When Pb2SnS2Se (P3m1, trigonal) is calculated with HSE06, the volume is 26.8 Å³ per atom.

When Sr2CaS3 (P-3m1, trigonal) is calculated with WC, the volume is 25.3 Å³ per atom.

When ScZrSnC (P-6m2, hexagonal) is calculated with PET-OMAD-S (machine-learned potential), the volume is 17.7 Å³ per atom.

As measured, LiAsSe2 (Cc) has a volume of 21.74 Å³/atom (100 K, diffraction). When LiAsSe2 (R3m, rhombohedral) is calculated with PBEsol, the volume is 20.6 Å³ per atom.

We ran PET-OMat-S+D3(BJ) (machine-learned potential) on SnPtS3Te (Pm) (remark: doubtful: it relaxed to a cell whose proportions differ from the given one's by over 8%) and found that its volume is 21.9 Å³ per atom.

When MgCd3SeTe3 (Pmm2) (-2% uniaxial strain along [010]) is calculated with PBEsol, the volume is 32.0 Å³ per atom.

We ran MACE-MPA-0 (machine-learned potential) on Hf3Nb5Ru4 (I4/mmm) and found that its volume is 17.4 Å³ per atom.

When MoTaW4 (Cmmm) is calculated with optB88-vdW, the volume is 16.3 Å³ per atom.

When PbSbO2I (I4mm, tetragonal) is calculated with revTPSS, the volume is 21.0 Å³ per atom.

We ran PBEsol on GaAl5P5As (Cm) (at 1 GPa) and found that its volume is 20.6 Å³ per atom.

When Sr4BiTe2Br (I4/mmm, tetragonal) is calculated with optB88-vdW, the volume is 37.0 Å³ per atom.

When W6GeSi2 (P-62m, hexagonal) is calculated with HSEsol, the volume is 14.5 Å³ per atom.

We ran r2SCAN+D3(BJ)-ATM on HfIrCu (Cmcm, orthorhombic) and found that its volume is 16.0 Å³ per atom.

In experiments on WS2 (P63/mmc), the volume is 17.68 Å³/atom (diffraction). We ran r2SCAN+D3(BJ) on 2H-tungsten disulfide and found that its volume is 18.0 Å³ per atom.

When BiCuOS (bismuth copper oxysulfide) (P4/nmm, tetragonal) is calculated with PBEsol, the volume is 15.6 Å³ per atom.

We ran SevenNet-0+D3(BJ) (machine-learned potential) on BaMgS2O8 (R-3, rhombohedral) ((10-10) plane strained biaxially by +1.2%) and found that its volume is 13.0 Å³ per atom.